Benchmark for Tm3Cu4Sn4 (C2/m)

Volume. Calculations give 19.92 Å³/atom with DFT-r2SCAN. Experiment gives 19.97 Å³/atom (diffraction).